Q: What does GGA-PBEsol give for orthorhombic Al3Pd6NbTa2 in No. 65?
A: The density of states N(E) averaged over approximately EF ± 0.4 eV is 0.599 states/eV per atom, the Voigt–Reuss–Hill shear modulus is 80.10 GPa, the VRH Young's modulus is 211.9 GPa, the highest zone-center phonon frequency of the computed cell is 332.1 cm⁻¹, the enthalpy of mixing ΔH_mix from the P4/mmm end members NbPd2Al and TaPd2Al is -0.821 meV atom⁻¹ and the Poisson's ratio (Voigt–Reuss–Hill average) is 0.323.

Task: estimate the r²SCAN result for rhombohedral ordered Sn1.5Ge1.5Pb in No. 160.
Answer: density of states N(E) averaged over approximately EF ± 0.4 eV 0.125 states/eV per atom

Task: estimate the HSEsol+SOC result for monoclinic Sn3InLu2O6 in No. 12.
Answer: density of states N(E) averaged over approximately EF ± 0.4 eV 0.111 states/eV per atom

Task: estimate the GGA-PBEsol result for monoclinic Si4Ge3C in No. 8.
Answer: density of states N(E) averaged over approximately EF ± 0.4 eV 0.102 states/eV per atom, highest zone-center phonon frequency of the computed cell 712.8 cm⁻¹ and enthalpy of mixing ΔH_mix from the C2/m end members SiGe and SiC 149.1 meV atom⁻¹

Q: What does HSE give for orthorhombic WAsO4 in No. 38?
A: The density of states N(E) averaged over approximately EF ± 0.4 eV is 0.301 states/eV per atom.

Task: estimate the LDA result for cubic Ga4Mn in No. 229 ((111)-plane biaxial strain: -1%).
Answer: density of states N(E) averaged over approximately EF ± 0.4 eV 0.371 states/eV per atom and max. atomic spin moment ms 1.292 μ_B
In experiments on unstrained Ga4Mn (cubic PtHg4 type, Im-3m), the ordered moment is 0.8 μB (for Mn, 1.5 K, neutron powder diffraction).

Task: estimate the HSE result for tetragonal Ga7PBi6 in No. 119.
Answer: density of states N(E) averaged over approximately EF ± 0.4 eV 0.056 states/eV per atom

Task: estimate the rVV10 result for AgC2Se2O6F6 in P-1.
Answer: density of states N(E) averaged over approximately EF ± 0.4 eV 0.169 states/eV per atom and highest zone-center phonon frequency of the computed cell 1110 cm⁻¹

Task: estimate the rMS-RPBEl result for hexagonal ordered ZrSe1.5Te0.5 in No. 187 (lattice fixed to that of Nb2Se3Te).
Answer: density of states N(E) averaged over approximately EF ± 0.4 eV 0.520 states/eV per atom

Task: estimate the GGA-PBEsol result for orthorhombic Mn3V6Ti2Hf in No. 71 ((001)-plane biaxial strain: -3.6%).
Answer: density of states N(E) averaged over approximately EF ± 0.4 eV 1.014 states/eV per atom, energy relative to the unstrained structure 37.86 meV atom⁻¹ and ⟨σ∥⟩ (tension positive) -13.03 GPa

Task: estimate the SG4 result for monoclinic Ir3TiSc2 in No. 10.
Answer: density of states N(E) averaged over approximately EF ± 0.4 eV 0.556 states/eV per atom

Q: What does rev-vdW-DF2+U+SOC give for ThCr2Si2-type Ir2GdSi2 (under biaxial strain of +2% in the (001) plane, other dimensions fixed)?
A: The density of states N(E) averaged over approximately EF ± 0.4 eV is 0.359 states/eV per atom, the max. atomic spin moment ms is 6.876 μ_B and the max. abs. orbital moment on a single atom is 0.001 μ_B.

Q: What does HSE give for hexagonal Sn4GaZnCo6 in No. 191?
A: The density of states N(E) averaged over approximately EF ± 0.4 eV is 0.276 states/eV per atom, the spin polarization near the Fermi level is -12.22 % and the max. atomic spin moment ms is 1.717 μ_B.

Task: estimate the LDA result for tetragonal WCr3Sb8 in No. 89 (under biaxial strain of -3.6% in the (110) plane, other dimensions fixed).
Answer: density of states N(E) averaged over approximately EF ± 0.4 eV 0.708 states/eV per atom, spin polarization near the Fermi level 22.09 % and max. atomic spin moment ms 2.599 μ_B

Task: estimate the HSE result for Cu3Au-type Ir3V.
Answer: density of states N(E) averaged over approximately EF ± 0.4 eV 0.360 states/eV per atom

Q: What does r²SCAN give for triclinic AgSO4 in No. 2 (under biaxial strain of +3% in the (010) plane, other dimensions fixed)?
A: The density of states N(E) averaged over approximately EF ± 0.4 eV is 0.314 states/eV per atom, the energy relative to the unstrained structure is 4.510 meV atom⁻¹ and the ⟨σ∥⟩ (tension positive) is 1.622 GPa.

Q: What does r²SCAN give for IrGa2 in Immm?
A: The density of states N(E) averaged over approximately EF ± 0.4 eV is 0.395 states/eV per atom and the highest zone-center phonon frequency of the computed cell is 214.7 cm⁻¹.

Task: estimate the GGA-PBEsol result for monoclinic La2Gd2O3N in No. 6.
Answer: density of states N(E) averaged over approximately EF ± 0.4 eV 0.368 states/eV per atom, spin polarization near the Fermi level -18.60 %, Voigt–Reuss–Hill shear modulus 85.17 GPa, VRH Young's modulus 213.8 GPa, highest zone-center phonon frequency of the computed cell 414.9 cm⁻¹ and max. atomic spin moment ms 6.829 μ_B

Q: What does LDA (VWN) give for cubic Ir3RuSc4 in No. 229?
A: The density of states N(E) averaged over approximately EF ± 0.4 eV is 0.328 states/eV per atom.

Q: What does r²SCAN+D3(BJ) give for trigonal Mo3TiS4Te4 in No. 156 (+0.5% strain applied along the [11-20] axis)?
A: The density of states N(E) averaged over approximately EF ± 0.4 eV is 0.328 states/eV per atom, the energy relative to the unstrained structure is 0.165 meV atom⁻¹ and the stress along the uniaxial loading direction (positive for tension) is 0.557 GPa.

Task: estimate the HSEsol result for orthorhombic ordered VMo0.75W0.25 in No. 69.
Answer: density of states N(E) averaged over approximately EF ± 0.4 eV 0.722 states/eV per atom, highest zone-center phonon frequency of the computed cell 319.3 cm⁻¹ and enthalpy of mixing ΔH_mix from the Cmmm end members VMo and VW 1.221 meV atom⁻¹

Q: What does GGA-PBEsol give for monoclinic NbTa2Mg3N6 in No. 12?
A: The density of states N(E) averaged over approximately EF ± 0.4 eV is 0.302 states/eV per atom and the enthalpy of mixing ΔH_mix from the R-3m end members MgTaN2 and MgNbN2 is -4.427 meV atom⁻¹.

Task: estimate the LDA result for orthorhombic RuIr in No. 51.
Answer: density of states N(E) averaged over approximately EF ± 0.4 eV 0.903 states/eV per atom and mixing energy relative to Ru and Ir in the P63/mmc structure -88.02 meV atom⁻¹

Task: estimate the r²SCAN result for orthorhombic IrFe3Rb2As4 in No. 21 (remark: doubtful).
Answer: density of states N(E) averaged over approximately EF ± 0.4 eV 0.517 states/eV per atom, spin polarization near the Fermi level -2.58 %, highest zone-center phonon frequency of the computed cell 284.1 cm⁻¹, max. atomic spin moment ms 2.873 μ_B and enthalpy of mixing ΔH_mix from the I4/mmm end members RbIr2As2 and RbFe2As2 -58.31 meV atom⁻¹

Task: estimate the r²SCAN+SOC result for tetragonal Al2Ta in No. 123.
Answer: density of states N(E) averaged over approximately EF ± 0.4 eV 0.572 states/eV per atom

Task: estimate the HSE result for monoclinic In3Sc6CdMg2 in No. 12.
Answer: density of states N(E) averaged over approximately EF ± 0.4 eV 0.575 states/eV per atom

Task: estimate the GGA-PBEsol result for Sc3Ti3Ru2Al4 in I4/mmm.
Answer: density of states N(E) averaged over approximately EF ± 0.4 eV 0.788 states/eV per atom, Voigt–Reuss–Hill shear modulus 51.97 GPa, VRH Young's modulus 136.2 GPa, highest zone-center phonon frequency of the computed cell 358.2 cm⁻¹, enthalpy of mixing ΔH_mix from the P4/mmm end members Sc3RuAl2 and Ti3RuAl2 19.52 meV atom⁻¹ and Poisson's ratio (Voigt–Reuss–Hill average) 0.311

Q: What does rVV10 give for trigonal Pt3SnZrSe10 in No. 156 (under 1.5 GPa)?
A: The density of states N(E) averaged over approximately EF ± 0.4 eV is 0.224 states/eV per atom.

Task: estimate the BEEF-vdW result for Al3Cu2Ni in Imma.
Answer: density of states N(E) averaged over approximately EF ± 0.4 eV 0.307 states/eV per atom and enthalpy of mixing ΔH_mix from the P6/mmm end members AlCu and AlNi -15.16 meV atom⁻¹

Q: What does LDA give for orthorhombic Zn2AgHf in No. 71?
A: The density of states N(E) averaged over approximately EF ± 0.4 eV is 0.408 states/eV per atom.

Q: What does rVV10 give for orthorhombic AlZnLa in No. 44?
A: The density of states N(E) averaged over approximately EF ± 0.4 eV is 0.632 states/eV per atom.

Q: What does HSE03 give for tetragonal Cu4MgP2 in No. 136 ((001)-plane biaxial strain: -1.6%)?
A: The density of states N(E) averaged over approximately EF ± 0.4 eV is 0.091 states/eV per atom, the energy relative to the unstrained structure is 3.675 meV atom⁻¹ and the ⟨σ∥⟩ (tension positive) is -2.803 GPa.